| formula | symmetry | case | experiment | method | remark | result |
|---|---|---|---|---|---|---|
| Al$_2$CoCu$_2$ | R3m, No. 160 | (0001) biaxial strain, ε$_∥$ = +2%, ε$_⊥$ = 0 | - | DFT (PBE) | - | magnetic moment 0.20 μB/atom |
| NaNbO2S | P4/mmm | at 20 GPa | - | DFT (PBEsol) | - | mean atomic volume 13.6 Å³/atom |
| S$_7$Sn$_4$Te | R3m, No. 160 | (0001)-plane biaxial strain: +2% | - | DFT (PBEsol) | - | lattice parameter a 7.656 Å; unit-cell edge length c 17.70 Å; crystallographic density D$_x$ 4.585 g/cm3; avg. NN distance r$_{NN}$ 2.606 Å; smallest first-neighbour distance of tin 2.572 Å; distance from Sn to its farthest first-shell neighbor 2.890 Å |
| cubic Laves phase lanthanum dialuminide | - | under an applied pressure of 6 GPa | - | r2SCAN meta-GGA | - | mean atomic volume 20.8 Å³/atom |
| mercurous sulfate | P2/c, No. 13 | (001)-plane biaxial strain: -1% | unstrained Hg2SO4 (P2/c): volume = 16.59 Å³/atom (295 K, diffraction) | vdW-DF2 | - | mean atomic volume 17.9 Å³/atom |
| Ni3GeO4 | Cm | - | - | rev-vdW-DF2 | - | smallest first-neighbour distance of oxygen 1.959 Å; distance from O to its farthest first-shell neighbor 2.338 Å |
| α-titanium | - | (0001)-plane biaxial strain: -0.5% | - | DFT (PBEsol) | - | min. optical phonon freq. at Γ (imag. as negative) 121.5 cm⁻¹ |
| NbCoAl | Amm2 | - | - | DFT (PBE) | - | calculated E$_{gap}$ 0.00 eV |
| HgIn$_4$MgS$_8$ | F$\bar{4}$3m, No. 216 | (110)-plane biaxial strain: +3% | - | HSE06 hybrid DFT | - | calculated lowest direct bandgap 1.661 eV |
| zinc-blende GaAs | F-43m | - | formation enthalpy = -17 kcal/mol (298 K) | DFT (PBEsol) | - | heat of formation -0.32 eV per atom |
| cubic PbZrO3 | Pm-3m | - | - | HSEsol | - | calculated E$_{gap}$ 3.37 eV |
| HfS2 | - | sheet | - | DFT (PBEsol) | - | min. optical phonon freq. at Γ (imag. as negative) 152.9 cm⁻¹ |
| B1 rubidium bromide | - | uniaxially strained by -3% along [001], zero transverse strain | - | PET-OMAD-S (machine-learned potential) | - | total energy per atom referenced to zero strain 4.156 meV atom⁻¹; uniaxial stress σ (positive in tension) -1.221 GPa |
| KS$_2$Y | R$\bar{3}$m, No. 166 | +3% [1$\bar{1}$00] uniaxial strain | KS2Y (R-3m): band gap = 4.01 eV (doped, band edge in photoluminescence excitation) | DFT (PBE) | - | calculated E$_{gap}$ 2.35 eV |
| MoReTe$_4$ | P$\bar{6}$m2, No. 187 | - | - | DFT (PBE) | doubtful | highest spin moment of any atom 0.442 μ_B |
| GeO$_6$Si$_2$ | C2, No. 5 | (001) biaxial strain, ε$_∥$ = +2%, ε$_⊥$ = 0 | - | PET-MAD-S 1.6 (machine-learned potential) | - | total energy per atom referenced to zero strain 2.862 meV atom⁻¹; average in-plane stress (σ$_{xx}$ + σ$_{yy}$)/2 (tensile > 0) 1.726 GPa |
| AgLaO$_2$ | P$\bar{6}$m2, No. 187 | (0001) biaxial strain, ε$_∥$ = -4.5%, ε$_⊥$ = 0 | - | DFT (PBE) | - | avg. NN distance r$_{NN}$ 2.317 Å; smallest first-neighbour distance of silver 2.317 Å; distance from Ag to its farthest first-shell neighbor 2.405 Å |
| rhombohedral GaLaO$_3$ | R$\bar{3}$c, No. 167 | (0001) biaxial strain, ε$_∥$ = +2.4%, ε$_⊥$ = 0 | - | r2SCAN meta-GGA | - | total energy per atom referenced to zero strain 18.50 meV atom⁻¹; average in-plane stress (σ$_{xx}$ + σ$_{yy}$)/2 (tensile > 0) 9.958 GPa |
| TaCu | C2/m | +2% biaxial strain in the (010) plane | - | optB88-vdW | - | mean atomic volume 15.5 Å³/atom |
| N$_2$NbZr | P$\bar{3}$m1, No. 164 | - | - | optB86b-vdW | doubtful: it includes the strain energy of another functional's geometry | heat of formation -1.60 eV per atom |
| cubic potassium cadmium fluoride | Pm$\bar{3}$m, No. 221 | under an applied pressure of 3 GPa | - | DFT-LDA | - | calculated E$_{gap}$ 2.81 eV |
| CSiZr$_2$ | Pmm2, No. 25 | - | - | DFT-LDA | - | mean carrier speed at the Fermi energy 2.585 10⁵ m/s |
| CoNiS$_4$Si | Cm, No. 8 | - | - | DFT (PBEsol) | - | heat of formation -0.53 eV per atom |
| Al$_8$AsP$_7$ | Cm, No. 8 | (010) biaxial strain, ε$_∥$ = +2%, ε$_⊥$ = 0 | - | DFT (PBEsol) | - | calculated E$_{gap}$ 0.42 eV |
| cubic perovskite strontium stannate | - | - | - | DFT (PBEsol) | - | heat of formation -2.29 eV per atom |
| InGa5PAs5 | Cm | -1.5% biaxial strain in the (010) plane | - | GFN1-xTB (tight binding) | - | total energy per atom referenced to zero strain 3.985 meV atom⁻¹; average in-plane stress (σ$_{xx}$ + σ$_{yy}$)/2 (tensile > 0) -1.794 GPa |
| EuNb$_2$O$_6$ | P4/mmm, No. 123 | - | - | SevenNet-0 (machine-learned potential) | - | min. optical phonon freq. at Γ (imag. as negative) -67.61 cm⁻¹ |
| Se$_4$SnTi | Cmmm, No. 65 | - | - | r2SCAN meta-GGA | - | heat of formation -0.67 eV per atom |
| CHfN$_2$Ti$_2$ | P3m1, No. 156 | - | - | DFT (PBE) | doubtful: it includes the strain energy of another functional's geometry | heat of formation -1.41 eV per atom |
| Be10ZnCdO12 | P1 | +3% biaxial strain in the (010) plane, other dimensions held | - | DFT (PBE) | - | m$_e$* 0.54 m0 |
| Cs2Cd3N2Se | P6/mmm | - | - | DFT (PBE) | - | crystallographic density D$_x$ 3.965 g/cm3; avg. NN distance r$_{NN}$ 2.644 Å; lattice parameter a 6.970 Å; average distance from the Cd site to its 2 nearest neighbors 2.012 Å |
| HfSi$_4$Ti$_3$ | Pm, No. 6 | - | - | DFT-LDA | - | DOS near E$_F$ (about ±0.2 eV) 0.285 states/eV per atom |